crystal; symmetry; system; observed; functional; calculated electronic band gap [eV]
SrAu2MgSn; I-4m2; -; -; r²SCAN; 0.00
Ruddlesden-Popper Sr₂TiO₄; -; +0.5% biaxial strain in the (110) plane; Sr2TiO4 (I4/mmm): optical gap 3.46 eV (from a Tauc plot for an indirect gap, at an unstated temperature, by diffuse reflectance, on a powder); DSH; 4.68